| Formula | Space group | Method | Result | expt. |
|---|---|---|---|---|
| ordered Hg<sub>0.2</sub>Cd<sub>0.8</sub>Te (11-20) surface | R3m | r2SCAN+rVV10 | ionization potential 5.4 eV | - |
| Ni<sub>3</sub>YP<sub>2</sub> | C2/m | r²SCAN | enthalpy of formation -1.0 eV atom⁻¹ | - |
| Ga<sub>2</sub>Li<sub>3</sub> | R-3m | r2SCAN+rVV10 | volume 15 Å3/atom | volume = 15.30 Å³/atom (diffraction) |
| Ca2Ni3Rh | R-3m | r2SCAN+rVV10 | volume 15 Å3/atom | - |